Simulation summary

[r²SCAN] orthorhombic inverse perovskite Sr₃SiO: computed smallest direct gap = 0.592 eV; vs measured: band gap = 0.84 eV (powder, diffuse reflectance)
[rev-vdW-DF2] rhombohedral CaS₂C₂O₆H₆ (space group R3̄), constrained to the CaS₂C₂O₆F₆ lattice: computed smallest direct gap = 4.481 eV
[SevenNet-l3i5 (machine-learned potential)] MnRh2Se4 (space group C2/m): lowest optical phonon at the zone centre (negative if imaginary) = 48.78 cm⁻¹
[HSE06] Pd8Ni3Pt (space group P1), +1.6% uniaxial strain along [100]: computed band gap = 0.00 eV
[HSE06] Lu2Pt2O7 (space group Fd-3m): computed smallest direct gap = 3.794 eV, median energy of the optical transitions = 7.671 eV
[r²SCAN] rhombohedral Nb₃Ru₃Ga₂ (space group R3m): volume = 15.3 Å³ per atom
[vdW-DF-cx] monoclinic NiN₄H₆O₄ (space group C2/m), 4 GPa: computed smallest direct gap = 1.277 eV
[BEEF-vdW] Pd7Ge4 (space group Imm2) (remark: doubtful: it includes the strain energy of another functional's geometry): formation energy = -0.41 eV per atom
[GGA-PBEsol] trigonal CoCu (space group P3̄m1): magnetic moment = 0.79 μB per atom
[HSE12] Ba2SiOSe3 (space group P21/m): computed band gap = 3.73 eV
[r²SCAN] rhombohedral WPtNi₂Al₄ (space group R3m), [112̄0] axis strained uniaxially by +0.75%: density of states within about 0.2 eV of the Fermi level = 0.521 states/eV per atom, energy relative to the unstrained cell = 0.369 meV/atom, uniaxial stress, positive in tension = 1.188 GPa
[HSEsol+SOC] ZnTi2Te4 (space group C2/m): volume = 23.6 Å³ per atom